DFT results

PBE+D3 run on dioptase (CuSiO3·H2O) finished: formation energy = -1.54 eV per atom; vs experimental value: formation enthalpy -324.8 kcal/mol for CuSiO3(H2O), or -1.761 eV/atom (dioptase)
BEEF-vdW, with its ensemble's spread run on CoP3 skutterudite finished: formation energy = -0.44 eV per atom; vs experimental value: formation enthalpy -48.9 kcal/mol, or -0.53 eV/atom (298 K)
PBE0 run on spinel CuRh2S4 finished: formation energy = -0.61 eV per atom
LAK run on B2 HfRu (Pm-3m) finished: formation energy = -0.94 eV per atom; vs experimental value: formation enthalpy -183.6 kJ/mol (calorimetry)
DFT (PBE) run on D024 ZrPd3 (P63/mmc) finished: formation energy = -0.83 eV per atom; vs experimental value: formation enthalpy -0.8747 eV/atom (powder, direct synthesis calorimetry)
r2SCAN+rVV10 run on orthorhombic SbSBr (#62) finished: formation energy = -0.52 eV per atom
PET-OMATPES (a learned potential that was trained on r2SCAN), at its own relaxed structure and not DFT's run on hexagonal CuS finished: formation energy = -0.28 eV per atom; vs experimental value: formation enthalpy -53.1 kJ/mol (298 K)
revPBE+D3 run on corundum-type Co4Nb2O9 (remark: D3 may have made this false) finished: formation energy = -1.47 eV per atom
B3LYP run on cubic Ni2MnGa (#225) finished: formation energy = -0.39 eV per atom; vs experimental value: formation enthalpy -119.2 kJ/mol (298 K, direct reaction calorimetry)
rVV10 run on rock-salt LaN (Fm-3m) finished: formation energy = -1.42 eV per atom; vs experimental value: formation enthalpy -72 kcal/mol (NaCl type)
LAK run on monoclinic K4Ge(P2S6)2 (#15) finished: formation energy = -0.81 eV per atom
LAK run on TiAl3-type VPt3 finished: formation energy = -0.46 eV per atom; vs experimental value: formation enthalpy -110 kJ/mol (direct synthesis calorimetry at 1473 K)
rev-vdW-DF2 run on cubic SiP2O7 (#205) finished: formation energy = -2.34 eV per atom
r2SCAN+D3 run on chalcopyrite CuGaTe2 (#122) finished: formation energy = -0.31 eV per atom; vs experimental value: formation enthalpy -168.2 kJ/mol, or -0.4358 eV/atom
r2SCAN+rVV10 run on monoclinic Sb2O5 (#15) finished: formation energy = -1.49 eV per atom; vs experimental value: formation enthalpy -971.9 kJ/mol (298 K)
r2SCAN0 run on cubic MnPd (#221) finished: formation energy = -0.75 eV per atom